K<sub>2</sub>La(NO<sub>3</sub>)<sub>5</sub>·2H<sub>2</sub>O (Fdd2) by r2SCAN -> theoretical energy gap 4.12 eV
Ba3ZnO4 (Pmm2) by HSE06 -> theoretical minimum direct energy gap 2.60 eV
Ba<sub>2</sub>Cd<sub>2</sub>As<sub>2</sub>S (R-3m) by r2SCAN+rVV10 -> net magnetization 0.00 μB/atom
Ba<sub>2</sub>Pt<sub>2</sub>Al (Immm) by r2SCAN -> heat of formation -0.83 eV/atom
Y<sub>16</sub>InSi<sub>11</sub> (P-4) by r2SCAN -> bulk elastic modulus 71 GPa
Ti<sub>3</sub>IrO (Pnma), (010) face by r2SCAN -> surface formation energy 2.02 J/m²
Zr3P (P42/n), (210) surface by r2SCAN -> surface formation energy 1.93 J/m²
ordered ZrNbSi<sub>2</sub>SbSe<sub>0.75</sub>S<sub>0.25</sub> (P4mm) by r2SCAN -> ρ 6.50 g/cm³, cohesive energy E<sub>c</sub> 5.28 eV/atom, DOS(E<sub>F</sub>) 0.163 per eV per atom
Pd5AlTe (P4/mmm), (001) surface by RPBE -> E<sub>ad</sub> of H using RPBE -0.38 eV
MnFe<sub>2</sub>Si<sub>3</sub> (Cmmm) by r2SCAN -> ρ 6.76 g/cm³, energy above the convex hull of competing phases 81 meV atom⁻¹, cohesive energy E<sub>c</sub> 4.66 eV/atom, DOS(E<sub>F</sub>) 0.36 per eV per atom
MgZnBeTe3 (P1) by HSEsol -> heat of formation -0.67 eV/atom
sodium aluminum dioxide (I-42d), F<sub>O</sub> by a hydrogen-like model (on r2SCAN's band mass) (remark: a hydrogen-like estimate) -> dopant donor level below the CBM (HSE06) 0.15 eV, HSE06 energy separation between the deepest defect level and the nearest band edge 0.15 eV
NaCl-type strontium monotelluride by r2SCAN -> theoretical energy gap 2.17 eV [measured: smallest direct gap = 3.6 eV (optical spectroscopy)]
La<sub>2</sub>Sc<sub>2</sub>SnGeO (C2/m) by r2SCAN -> ρ 5.88 g/cm³, energy above the convex hull of competing phases 3 meV atom⁻¹, cohesive energy E<sub>c</sub> 5.33 eV/atom, DOS(E<sub>F</sub>) 0.37 per eV per atom
zinc aluminum telluride (I-42m) by r2SCAN -> ρ 4.83 g/cm³, energy above the convex hull of competing phases 6 meV atom⁻¹, cohesive energy E<sub>c</sub> 3.10 eV/atom [measured: ZnAl2Te4 (phase not stated): density = 4.95 g/cm³ (structure assignment uncertain)]
Th<sub>2</sub>TiO<sub>6</sub> (C2/c) by r2SCAN -> bulk elastic modulus 158 GPa
Pt<sub>4</sub>InSn<sub>3</sub> (P6<sub>3</sub>/mmc) by r2SCAN -> ρ 12.81 g/cm³, energy above the convex hull of competing phases -6 meV atom⁻¹, cohesive energy E<sub>c</sub> 4.99 eV/atom, DOS(E<sub>F</sub>) 0.38 per eV per atom
half-Heusler NbCoSn, (111) face, spin-restricted by r2SCAN (remark: may be polar) -> surface formation energy 2.17 J/m²
GaTa<sub>52</sub>Se<sub>27</sub> (P1) by r2SCAN+D4 -> shear modulus G 27 GPa, Young modulus 72 GPa
NaLiBe<sub>3</sub>O<sub>4</sub> (C2/m) by r2SCAN -> ρ 2.48 g/cm³, energy above the convex hull of competing phases 114 meV atom⁻¹, cohesive energy E<sub>c</sub> 5.30 eV/atom
RbScAl<sub>4</sub>CTeSe<sub>5</sub> (Cm) by r2SCAN+rVV10 -> net magnetization 0.00 μB/atom
CrTi2O6 (I41/amd) by r2SCAN (remark: the magnetic order is undecided) -> maximum atomic magnetic moment μ<sub>max</sub> 1.77 Bohr magnetons, saturation magnetisation μ_0M_s 0.23 T, magnitude of the spin polarisation P at the Fermi energy 100 %, energy by which FM order is favored over the best competing order 0.0 meV per magnetic atom
Ga<sub>20</sub>Nb<sub>4</sub>SiO<sub>40</sub> (C2/m) by r2SCAN -> volume 11.2 Å^3/atom
LiCrV<sub>4</sub>O<sub>12</sub> (C2/c) by r2SCAN+U -> volume 10.8 Å^3/atom
tetragonal SrSnO3 (I4/mcm) by r2SCAN -> ρ 6.38 g/cm³, cohesive energy E<sub>c</sub> 5.19 eV/atom [measured: SrSnO3 (orthorhombic, Pnma): density = 6.56 g/cm³ (powder, X-ray density)]
NaGdPd<sub>14</sub>S<sub>16</sub> (C2) by r2SCAN (remark: the magnetic order is undecided) -> net magnetization 0.22 μB/atom
dilanthanum triselenide (Pnma) by HSE06+D3 -> net magnetization 0.00 μB/atom
Ca3MgGa6O12(O2) (Cm) by HSE06 -> theoretical energy gap 4.16 eV
InAlO<sub>3</sub> (Pnma) by r2SCAN -> ρ 6.44 g/cm³, cohesive energy E<sub>c</sub> 5.44 eV/atom
NdAgTi<sub>2</sub>O<sub>6</sub> (Pmc2<sub>1</sub>) by HSE06 (remark: 4f levels left out) -> theoretical minimum direct energy gap 3.80 eV, theoretical SOC-corrected band gap 3.70 eV
Ba3SrSn2RuO10 (Cmmm) by r2SCAN (remark: the magnetic order is undecided) -> maximum atomic magnetic moment μ<sub>max</sub> 1.20 Bohr magnetons, saturation magnetisation μ_0M_s 0.10 T, magnitude of the spin polarisation P at the Fermi energy 88 %, energy by which FM order is favored over the best competing order 0.0 meV per magnetic atom
Mn<sub>2</sub>Si (C2/m) by r2SCAN -> maximum atomic magnetic moment μ<sub>max</sub> 3.48 Bohr magnetons, saturation magnetisation μ_0M_s 1.47 T, magnitude of the spin polarisation P at the Fermi energy 19 %